[DFT-r2SCAN] Ru3SrB2 [P6/mmm], spin-paired calculation: cell volume per atom = 13.6 A^3/atom
[DFT-r2SCAN] Ca3Mg5Si4O16 [Pm]: cell volume per atom = 11.7 A^3/atom
[r2SCAN+U+rVV10] MnO2 [Pbcn]: cell volume per atom = 9.1 A^3/atom; vs measured: MnO2 (P42/mnm): volume 9.26 Å³/atom (diffraction)
[r2SCAN+U] FeGa2CrO6 [Pc]: cell volume per atom = 9.8 A^3/atom
[DFT-HSE06] VRbF3 [P63/mmc]: cell volume per atom = 17.2 A^3/atom; vs measured: VRbF3 (Pm-3m): volume 14.63 Å³/atom (diffraction)
[DFT-r2SCAN] GaMoMn2 [I4/mmm]: cell volume per atom = 14.3 A^3/atom
[DFT-r2SCAN] PtLaSb [F-43m]: cell volume per atom = 26.7 A^3/atom
[r2SCAN+rVV10] Pt2SeBr2 [C2/c]: cell volume per atom = 24.1 A^3/atom
[DFT-r2SCAN] LaFeNi8Si4 [I4/mcm]: cell volume per atom = 12.4 A^3/atom
[DFT-r2SCAN] ZnSrGe [P63/mmc]: cell volume per atom = 24.6 A^3/atom
[r2SCAN+rVV10] SrAg2GeS4 [I-42m]: cell volume per atom = 22.1 A^3/atom
[DFT-PBEsol] Ba2CdWO6 [I4/m]: cell volume per atom = 14.3 A^3/atom
[HSEsol] KRb2As7 [R3]: cell volume per atom = 36.8 A^3/atom
[DFT-r2SCAN] Ir3CeSi2 [Imma]: cell volume per atom = 16.3 A^3/atom; vs measured: volume 16.33 Å³/atom (diffraction)
[DFT-r2SCAN] filled skutterudite Fe4CeP12 [Im-3]: cell volume per atom = 13.8 A^3/atom
[r2SCAN+rVV10] Cd2AgTlTe3 [R3m]: cell volume per atom = 32.3 A^3/atom
[DFT-r2SCAN] PtPdNa [Imma]: cell volume per atom = 17.6 A^3/atom
[r2SCAN+D4] S2Br2 [Aea2]: cell volume per atom = 29.6 A^3/atom; vs measured: volume 30.02 Å³/atom (diffraction)
[DFT-r2SCAN] MgGa2S4 [I-4]: cell volume per atom = 22.2 A^3/atom; vs measured: MgGa2S4 (C2/c): volume 20.81 Å³/atom (diffraction)
[DFT-r2SCAN] GaMn2SrGe [I4mm]: cell volume per atom = 20.6 A^3/atom
[DFT-r2SCAN] L12 PbPd3: cell volume per atom = 16.9 A^3/atom; vs measured: volume 16.16 Å³/atom (diffraction)
[r2SCAN+U] TiUBa2O6 [Immm]: cell volume per atom = 15.0 A^3/atom
[DFT-r2SCAN] MoCr3S6 [R-3]: cell volume per atom = 17.6 A^3/atom
[DFT-PBE] CuZnBeBS4 [I-4], no spin: cell volume per atom = 15.7 A^3/atom